First-principles data

formula; space group; system; method; calculated band gap [eV]; experiment
SiGe3O8; C2; -2.4% biaxial strain in the (010) plane; GLLB-SC; 6.56; -
2H-WSSe; -; +4.5% shear strain between [1-100] and [11-20]; GW (G₀W₀@PBE); 1.18; WSSe (P3m1): optical gap = 1.84 eV (film, 1 layer, photoluminescence band centre)